| formula | symmetry | system | method | remark | top optical phonon [cm-1] | experiment |
|---|---|---|---|---|---|---|
| Ti2VAu | Ama2 | - | DFT-PBEsol | without LO-TO splitting | 346 | - |
| stannite Cu2HgSnSe4 | I-42m | - | DFT-PBEsol | without LO-TO splitting | 224 | - |
| Al6NP2As3 | P3m1 | - | DFT-r2SCAN | without LO-TO splitting | 709 | - |
| In2Ga2BAs5 | I-4m2 | +4.5% uniaxial deformation along [110], cell otherwise fixed | GFN1-xTB (tight binding) | without LO-TO splitting | 499 | - |
| Xe | P6_3/mmc | under 3 GPa | PET-MAD-S 1.6+D3(BJ) (machine-learned potential) | without LO-TO splitting | 91 | - |
| ordered Sn0.5Si3.5Ge3C | Imm2 | - | DFT-PBEsol | without LO-TO splitting | 588 | - |
| ordered Mo0.75W0.25N | P-6m2 | - | DFT-r2SCAN | without LO-TO splitting | 596 | - |
| ordered In0.25Ga0.25Al0.5Sb0.5As0.5 | Cm | uniaxial [010] strain of +3.6% | DFT-HSE06 | without LO-TO splitting | 338 | - |
| Nb2RhNiCu2Al2 | P-4m2 | - | PET-OMat-S (machine-learned potential) | without LO-TO splitting | 300 | - |
| RuB2 | Pmmn | - | HISS | without LO-TO splitting | 878 | - |
| defect chalcopyrite CdGa2S4 | I-4 | - | MACE-MPA-0 (machine-learned potential) | without LO-TO splitting | 331 | highest zone-centre phonon = 363 cm⁻¹ (single crystal, room-temperature Raman) |
| LiAgSO4 | I-4 | - | MACE-MPA-0 (machine-learned potential) | without LO-TO splitting | 1010 | - |
| K2TaBiO6 | Fm-3m | - | DFT-PBEsol | without LO-TO splitting | 823 | - |
| V4Nb | R-3m | - | PET-MAD-S 1.6 (machine-learned potential) | without LO-TO splitting | 226 | - |
| ordered InP0.4As0.4Sb0.2 | Cm | - | PET-OMAD-S (machine-learned potential) | without LO-TO splitting | 310 | - |
| InB3N4 | P-43m | - | PET-OMat-S (machine-learned potential) | without LO-TO splitting | 952 | - |
| Pt2Si | I4/mmm | under +1.8% shear between [110] and [001] | DFT-PBEsol | without LO-TO splitting | 347 | - |
| akimotoite (MgSiO3) | - | uniaxial [1-100] strain of -0.75% | DFT-PBEsol | without LO-TO splitting | 778 | unstrained MgSiO3 (R-3): highest zone-centre phonon = 802 cm⁻¹ (powder, 293 K, Raman spectroscopy) |
| ordered In1.5Al0.5Se3 | R3 | - | SevenNet-0 (machine-learned potential) | without LO-TO splitting | 245 | - |
| Hf5Mo | Cmmm | - | PET-MAD-S 1.6 (machine-learned potential) | without LO-TO splitting | 191 | - |
| ScCd3AlO6 | R3m | under 4 GPa | DFT-r2SCAN | without LO-TO splitting | 736 | - |
| ordered Ga0.2In0.8N | I-4m2 | cell parameters taken from ScIn4N5 | DFT-HSE06 | without LO-TO splitting | 598 | - |
| CsOsF6 | R-3 | - | DFT-PBEsol | without LO-TO splitting | 663 | - |
| double perovskite Sr2AlTaO6 | - | - | DFT-r2SCAN | without LO-TO splitting | 870 | - |